First-principles data

Formula & Symmetry & Functional & Result & experimental value \\
\hline
HgNb₄SnTi₂ & Pmmm, orthorhombic & r²SCAN & net magnetic moment μ 0.0 Bohr magnetons per atom & - \\
BeLi₂O₁₂P₄ & P4̄2₁c, tetragonal & r²SCAN & ΔEf -2.4 eV per atom & - \\
NaNbS₂ & P6₃/mmc, hexagonal & HSE06+D3 & calculated electronic band gap 1.2 eV & - \\
Bi2O2Se & I4/mmm & HSE06+D3 & V/N 18 Å³/atom & volume = 18.49 Å³/atom (diffraction) \\